Q: What does DFT-r2SCAN give for TmRhSi$_3$ [Cmmm]?
A: The volume per atom is 17.2 Å³ per atom.

Q: What does DFT-r2SCAN give for BeZrTe [I4/mmm]?
A: The volume per atom is 25.2 Å³ per atom.

Task: estimate the r2SCAN+D4 result for Th2CTeSe [P3m1].
Answer: volume per atom 28.6 Å³ per atom

Q: What does DFT-r2SCAN give for SrSnWO$_5$ [Pnma]?
A: The volume per atom is 14.1 Å³ per atom.

Q: What does r2SCAN+rVV10 give for defect chalcopyrite ZnGa2Te4 [I-4]?
A: The volume per atom is 30.1 Å³ per atom.

Q: What does DFT-r2SCAN give for RuIrP [F$\bar{4}$3m]?
A: The volume per atom is 14.1 Å³ per atom.

Q: What does DFT-r2SCAN give for LaNi$_3$ [R$\bar{3}$m]?
A: The volume per atom is 15.0 Å³ per atom.
In experiments on it, the volume is 15.56 Å³/atom (diffraction).

Task: estimate the DFT-PBEsol result for Ni$_3$RhGa$_3$Ge [R3].
Answer: volume per atom 12.7 Å³ per atom

Q: What does r2SCAN+rVV10 give for YRu$_2$Ge$_2$ [I4/mmm]?
A: The volume per atom is 17.5 Å³ per atom.
Experiment gives YRu2Ge2 (I4/mmm) a volume of 17.56 Å³/atom (diffraction).

Task: estimate the DFT-r2SCAN result for VAlB [Cmcm].
Answer: volume per atom 10.8 Å³ per atom

Task: estimate the DFT-r2SCAN result for IrB [Cmcm].
Answer: volume per atom 10.3 Å³ per atom

Task: estimate the r2SCAN+rVV10 result for Ta$_7$Mo$_2$In [P4/nmm].
Answer: volume per atom 17.9 Å³ per atom

Q: What does DFT-r2SCAN give for V$_2$Cu$_8$Sb$_2$H [P4/mmm]?
A: The volume per atom is 12.6 Å³ per atom.

Task: estimate the r2SCAN+D4 result for Bi$_2$CdO$_4$ [C2/m].
Answer: volume per atom 16.9 Å³ per atom
When Bi2CdO4 (I41/amd) is measured, the volume is 17.49 Å³/atom (293 K, diffraction).

Task: estimate the r2SCAN+rVV10 result for delafossite LaCuO$_2$.
Answer: volume per atom 17.9 Å³ per atom
When it is measured, the volume is 18.10 Å³/atom (diffraction).

Q: What does optB86b-vdW give for CuPt-ordered Ga$_2$AsP [R3m]?
A: The volume per atom is 21.8 Å³ per atom.

Task: estimate the DFT-r2SCAN result for Ti$_3$Ge [P$\bar{6}$2m].
Answer: volume per atom 16.8 Å³ per atom

Q: What does DFT-r2SCAN give for Cs$_2$Cu$_7$Te$_2$Se$_4$ [P4mm]?
A: The volume per atom is 22.5 Å³ per atom.

Q: What does DFT-r2SCAN give for Li$_6$SnGe$_2$O$_9$ [C2/m]?
A: The volume per atom is 8.9 Å³ per atom.

Task: estimate the vdW-DF-cx result for FeOCl-type ZrNCl.
Answer: volume per atom 20.1 Å³ per atom
Experimentally, ZrNCl (R-3m) has a volume of 17.29 Å³/atom (diffraction).

Q: What does DFT-PBE give for Ce$_3$Ta$_2$Si$_3$ [P6$_3$/mcm]?
A: The volume per atom is 20.3 Å³ per atom.

Q: What does DFT-r2SCAN give for KHf$_2$N$_3$ [P$\bar{3}$m1]?
A: The volume per atom is 13.9 Å³ per atom.

Q: What does HSE06+D3 give for CaPbHg$_6$Cl$_{18}$ [C2]?
A: The volume per atom is 27.9 Å³ per atom.

Task: estimate the DFT-HSE06 result for rock-salt CaS [Fm-3m].
Answer: volume per atom 23.1 Å³ per atom
When CaS (Fm-3m) is measured, the volume is 23.03 Å³/atom (diffraction).